compound & symmetry & system & theory & remark & result & experiment \\
\hline
tetragonal F2 Sr2 Te2 Zn1 & P$\bar{4}$m2 & - & TM & - & formation energy -2.4 eV/atom & - \\
tetragonal Pt1 Rh1 W1 & I4mm & - & DFT (r2SCAN) & - & resistivity from phonons at 300 K (in the basal plane) 9.466 μΩ cm; resistivity from phonons at 300 K (along c) 40.24 μΩ cm; electrons' mean free path at 300 K 6.333 nm & - \\
tetragonal As1 V1 Zr1 & I4/mmm & - & PBEsol+DMFT & - & largest lasting moment of a d shell in the paramagnet 0.211 μB; largest instantaneous moment of a d shell 1.816 μB; mass enhancement of the quasiparticles 1.181 & - \\
zinc-blende ZnSe & F$\bar{4}$3m & - & DFT-PBEsol & - & mean lattice thermal conductivity at 300 K 20.15 W/(m K); mean lattice thermal conductivity at 300 K with a single isotope of each element 21.21 W/(m K) & thermal conductivity 19 W/(m K) (300 K) \\
monoclinic In1 O4 Rb2 Tl1 & P2/m & biaxially strained by +2% in the (010) plane, cell otherwise fixed & r2SCAN0 & - & theoretical smallest direct gap 3.440 eV & - \\
cubic Ga1 Li2 Rh1 & F$\bar{4}$3m & - & hybrid DFT (HSE06) & - & volume 13 Å³/atom & volume 13.72 Å³/atom (diffraction) \\
cubic Ca1 In2 Mg1 & Fm$\bar{3}$m & - & DFT (r2SCAN) & - & formation energy -0.4 eV/atom & - \\
CsCl-type TiCo & - & - & EAM (force field) & - & volume 14 Å³/atom & - \\
orthorhombic Ir1 Ni1 Si3 W1 & Pmm2 & - & PET-OMat-S (machine-learned potential) & - & highest zone-centre vibration of the computed cell 364.6 cm⁻¹ & - \\
tetragonal Ag1 Zn2 Zr3 & P4/mmm & - & DFT (LDA) & - & density of states within about 0.2 eV of the Fermi level 0.682 states/eV per atom & - \\
orthorhombic Al1 Au1 Ca1 Li1 & Cmc2$_{1}$ & - & DFT (r2SCAN) & - & density 5.295 g/cm³; mean distance to the nearest neighbour 2.697 Å; lattice constant a 4.298 Å; lattice constant b 10.41 Å; lattice constant c 7.599 Å; mean distance from the Li site to its 12 nearest neighbours 3.101 Å & - \\
Sn3C6Si & R3m & - & DFT-PBEsol & - & density of states within about 0.2 eV of the Fermi level 0.127 states/eV per atom & - \\
Pb2CdI6 & P-31m & - & evGW0@r2SCAN & - & theoretical smallest direct gap 3.847 eV & - \\
orthorhombic S2 Se1 Y2 & Immm & - & DFT-PBEsol & doubtful & hole mass (harmonic mean over directions) 0.637 m_e & - \\
tetragonal Mg2 O3 Zn1 & I4/mmm & external pressure of 8 GPa & DFT (r2SCAN) & - & lattice constant a 2.948 Å; lattice constant c 12.49 Å; density 4.955 g/cm³; mean distance to the nearest neighbour 2.071 Å; shortest distance from Mg to its first shell of neighbours 2.067 Å; longest distance from Mg to its first shell of neighbours 2.085 Å & - \\
Rh4SiP & R-3m & - & hybrid DFT (HSE06) & - & volume 14 Å³/atom & - \\
6H-cadmium iodide & P3m1 & - & MS2 & - & theoretical band gap 2.6 eV & CdI2 (phase not stated): band gap 3.5 eV \\
Sc2HfC2 & Immm & - & hybrid DFT (HSE06) & - & lowest optical phonon at the zone centre (negative if imaginary) 115.1 cm⁻¹ & - \\
orthorhombic Pd1 Pt1 Se2 & Pmmm & - & DFT (r2SCAN) & - & volume 22 Å³/atom & - \\
orthorhombic gallium(II) sulfide (GaS) & Pnnm & - & PBEsol+D3(BJ) & - & theoretical band gap 2.0 eV & GaS (β): band gap 2.5 eV (indirect) \\
Ca4Cd4Si3Ge & I4mm & - & r2SCAN+D3(BJ)-ATM & - & formation energy -0.4 eV/atom & - \\
KGeP & P3m1 & - & DFT (r2SCAN) & without LO-TO splitting & highest zone-center phonon 356 cm-1 & - \\
tetragonal Cs1 K1 Mg1 Se2 & I$\bar{4}$m2 & - & PET-OMAD-S (machine-learned potential) & without LO-TO splitting & highest zone-center phonon 251 cm-1 & - \\
rhombohedral Ca2 Cu1 Zn3 & R$\bar{3}$m & - & DFT-PBEsol & - & elastic constant C33 102.6 GPa; elastic constant C44 28.73 GPa; Drude plasma energy (mean over directions) 5.717 eV; Drude plasma energy (in the basal plane) 5.969 eV; Drude plasma energy (along c) 5.175 eV; resistivity times mean free path, ρλ (mean over directions) 10.86 10⁻¹⁶ Ω m² & - \\
Pt2PdB & Imma & - & DFT-PBEsol & - & formation energy -0.2 eV/atom & - \\
monoclinic Co3 Ga2 Mn1 & P2/m & - & hybrid DFT (HSE06) & doubtful: it relaxed to a cell whose proportions differ from the given one's by over 8% & volume 13 Å³/atom & - \\
tetragonal Al1 Pt2 W1 & P4/mmm & - & DFT-PBEsol & - & elastic Debye temperature 329.6 K & - \\
rhombohedral Co1 Ga1 La2 O6 & R$\bar{3}$ & using the La$_{2}$InGaO$_{6}$ cell parameters & DFT-PBEsol & without LO-TO splitting & highest zone-center phonon 538 cm-1 & - \\
monoclinic Bi2 In2 Sn1 & C2/m & - & mBEEF & doubtful: it includes the strain energy of another functional's geometry & formation energy 0.1 eV/atom & - \\
tetragonal Mg1 Pt3 Ti2 & P4/mmm & - & DFT (r2SCAN) & - & formation energy -1.0 eV/atom & - \\
trigonal Ce2 N2 Se1 & P$\bar{3}$m1 & - & DD-RSH-CAM & - & theoretical smallest direct gap 2.230 eV & - \\
trigonal Ag2 F6 Sn1 & P$\bar{3}$1m & - & hybrid DFT (HSE06) & - & theoretical smallest direct gap 3.434 eV & - \\